{"formula": "FeRh2Pt", "sg": "P4/mmm", "case": "neutral Fe vacancy, 32-atom cell", "xc": "DFT (PBEsol)", "electronic DOS in a window of about ±0.4 eV centered on the Fermi energy [states/eV per atom]": 1.042, "spin polarization ratio near the Fermi energy [%]": 10.70, "total magnetic moment per cell [μB]": 26.61, "largest atomic spin magnetic moment [μB]": 3.144}
{"formula": "chalcopyrite-type ZnSiP2", "case": "substitutional Ir on the Si site (Ir_Si), substitution level 1/10", "xc": "r²SCAN+D3(BJ)-ATM", "total magnetic moment per cell [μB]": 1, "largest atomic spin magnetic moment [μB]": 0.282}
{"formula": "Rh2ThB2C(1 0 0)", "sg": "#139", "case": "7.7 Å thick film", "xc": "DFT (PBEsol)", "electronic DOS in a window of about ±0.2 eV centered on the Fermi energy [states/eV per atom]": 0.392}
{"formula": "RuNiBaGe2(1 0 0)", "sg": "#119", "case": "6.1 Å thick film", "xc": "DFT (PBEsol)", "surface formation energy [J m-2]": 1.29}
{"formula": "Ba2SrFeO6", "sg": "I4/m", "case": "(100) surface, 8.8 Å film", "xc": "DFT (PBEsol)", "mean nearest-neighbor separation [Å]": 2.057, "slab thickness between the outermost nuclei [Å]": 8.245, "shortest nearest-neighbor distance [Å]": 1.707}
{"formula": "MoTi2Ge6(0 0 1)", "sg": "#21", "case": "20.1 Å thick film", "xc": "SevenNet-0 (machine-learned potential)", "surface formation energy [J m-2]": 0.86}
{"formula": "AlPtCoMn", "sg": "#216", "xc": "SevenNet-0 (machine-learned potential)", "longitudinal sound velocity vl (polycrystalline) [km s⁻¹]": 4.458, "polycrystalline transverse sound velocity [km s⁻¹]": 1.317, "elastic Debye temperature θD [K]": 187.9}
{"formula": "Cu5Ni2Pt(1 0 0)", "sg": "#139", "case": "9.0 Å thick film", "xc": "DFT (PBEsol)", "electron work function [eV]": 5.04}
{"formula": "CaSr2Ba3O6", "sg": "#189", "xc": "DFT (r2SCAN)", "electron effective mass m* [m₀]": 0.65}
{"formula": "PtPd3", "sg": "P-6m2", "case": "(11-20) surface, 4.1 Å film", "xc": "HSEsol", "theoretical energy band gap [eV]": 0.00}
{"formula": "NiCu2Al2", "sg": "R3m", "case": "neutral Al-on-Cu antisite (next to 3 Al, 6 Cu and 3 Ni), 35-atom cell", "xc": "EV93", "electronic DOS in a window of about ±0.4 eV centered on the Fermi energy [states/eV per atom]": 0.476}
{"formula": "Nb2PdS6", "sg": "#12", "case": "2D sheet, 1 ML", "xc": "r²SCAN+D3(BJ)", "formation energy per atom [eV per atom]": -0.94}
{"formula": "Ir2O2F3", "sg": "#15", "xc": "DFT (PBEsol)", "electronic DOS in a window of about ±0.4 eV centered on the Fermi energy [states/eV per atom]": 0.414, "G_Hill [GPa]": 54.03, "Young's modulus (Voigt–Reuss–Hill average) [GPa]": 144.0, "Hill-averaged Poisson ratio": 0.333, "longitudinal sound velocity vl (polycrystalline) [km s⁻¹]": 4.642, "polycrystalline transverse sound velocity [km s⁻¹]": 2.324}
{"formula": "AlGa2As3(1 0 0)", "sg": "#5", "case": "18.0 Å thick film", "xc": "DFT-LDA", "VBM depth below vacuum [eV]": 5.20}
{"formula": "In3Cu", "sg": "#11", "xc": "PET-MAD-S 1.6 (machine-learned potential)", "remark": "doubtful", "volume [Å³ per atom]": 21.3}
{"formula": "PtIrCaSi2", "sg": "#129", "case": "neutral Pt-on-Ir antisite (Pt_Ir), 30-atom cell, μi = μi(pure element)", "xc": "hybrid DFT (HSE06)", "remark": "doubtful: it includes the strain energy of another functional's geometry", "defect formation energy [eV]": 0.00}
{"formula": "CuC2NH2Br", "case": "substitutional Te on the Br site (Te_Br) in a sheet, with 16.7% tellurium", "xc": "hybrid DFT (HSE06)", "remark": "doubtful", "theoretical largest gap near EF [eV]": 0.945}
{"formula": "AgPd3Ca2As4", "sg": "#115", "xc": "DFT (r2SCAN)", "electronic DOS in a window of about ±0.4 eV centered on the Fermi energy [states/eV per atom]": 0.339}
{"formula": "TaBi2NaO6", "sg": "#146", "case": "substitutional W on the Ta site (W_Ta), substitution level 1/4", "xc": "DFT (r2SCAN)", "remark": "doubtful: the run may have ended in a false, metastable or unconverged electronic or spin state", "energy of substitution [eV]": 3.90}
{"formula": "Zr2Si2TeS", "sg": "#99", "xc": "DFT (r2SCAN)", "elastic modulus C44 [GPa]": 54.57, "Hill-averaged Poisson ratio": 0.172, "longitudinal sound velocity vl (polycrystalline) [km s⁻¹]": 5.297, "polycrystalline transverse sound velocity [km s⁻¹]": 3.334, "elastic Debye temperature θD [K]": 403.2}
{"formula": "UAu2Al2", "sg": "Cmme", "case": "(110) surface, 4.3 Å film", "xc": "MS0", "remark": "not the ground state", "electron work function [eV]": 4.12}
{"formula": "CuPt2Mo(1 1 0)", "sg": "#123", "case": "3.9 Å thick film", "xc": "SOGGA", "remark": "doubtful: it includes the strain energy of another functional's geometry", "surface formation energy [J m-2]": 2.69}
{"formula": "mitrofanovite Pt3Te4(11-20)", "case": "6.0 Å thick film", "xc": "DFT (PBEsol)", "electronic DOS in a window of about ±0.2 eV centered on the Fermi energy [states/eV per atom]": 0.539}
{"formula": "As2Se3", "sg": "#12", "case": "2D sheet, 2L", "xc": "r²SCAN+rVV10", "VBM depth below vacuum [eV]": 5.26}
{"formula": "anti-ThCr2Si2-type BiLa2O2", "case": "substitutional Nb on the La site (Nb_La), substitution level 1/10", "xc": "BLYP", "remark": "doubtful: it includes the strain energy of another functional's geometry", "energy of substitution [eV]": 4.37}
{"formula": "BiCoRbCl6(11-20)", "sg": "#149", "case": "6.7 Å thick film", "xc": "DFT (PBEsol)", "VBM depth below vacuum [eV]": 5.86}
{"formula": "SnMgSr", "sg": "#62", "xc": "mBEEF", "formation energy per atom [eV per atom]": -0.60}
{"formula": "Al4Sc2As5Se", "sg": "#5", "xc": "SOGGA", "formation energy per atom [eV per atom]": -0.60}
{"formula": "SnSr2O4", "sg": "#64", "case": "substitutional Sc on the Sn site (Sc_Sn), with 16.7% scandium", "xc": "HISS", "theoretical largest gap near EF [eV]": 4.628, "theoretical energy gap between occupied and unoccupied states [eV]": 1.267, "total magnetic moment per cell [μB]": 1, "largest atomic spin magnetic moment [μB]": 0.447, "observed": "undoped SnSr2O4 (Cmce): optical gap = 4.6 eV (roughly, at an unstated temperature, by optical absorption)"}
{"formula": "TaCl4", "sg": "#12", "case": "neutral interstitial Ta (Ta_i), periodic cell with 40 atoms", "xc": "r²SCAN+D3(BJ)", "displacement d_max of the most displaced host atom [Å]": 0.425}
{"formula": "Ni14CrNb", "sg": "#123", "case": "substitutional Mn on the Ni site (Mn_Ni) (site 1 of 5), substitution level 1/28", "xc": "DFT (PBEsol)", "electronic DOS in a window of about ±0.4 eV centered on the Fermi energy [states/eV per atom]": 1.390, "spin polarization ratio near the Fermi energy [%]": -3.47, "total magnetic moment per cell [μB]": 10.41, "largest atomic spin magnetic moment [μB]": 3.200}
{"formula": "PbTe3", "sg": "P4/nmm", "case": "Cl substituting for Te (next to 6 Te), 1 in 24", "xc": "DFT-LDA", "remark": "doubtful: it includes the strain energy of another functional's geometry", "energy of substitution [eV]": -0.77}